SmRu2Ge2 (I4/mmm): theory against experiment

### Volume
| source | value | notes |
|---|---|---|
| PET-OMat-S (machine-learned potential) | 18.32 Å³/atom | calculated |
| DFT-PBEsol | 17.87 Å³/atom | calculated |
| DFT-PBE | 18.31 Å³/atom | calculated |
| DFT-r2SCAN | 17.98 Å³/atom | calculated |
| expt. | 17.88 Å³/atom | diffraction |
| expt. | 17.76 Å³/atom | diffraction |

### Lattice constant c
| source | value | notes |
|---|---|---|
| DFT-PBEsol | 10.04 Å | calculated |
| expt. | 9.933 Å | diffraction |
| expt. | 9.953 Å | diffraction |

### Lattice constant a
| source | value | notes |
|---|---|---|
| DFT-PBEsol | 4.218 Å | calculated |
| expt. | 4.229 Å | diffraction |
| expt. | 4.238 Å | diffraction |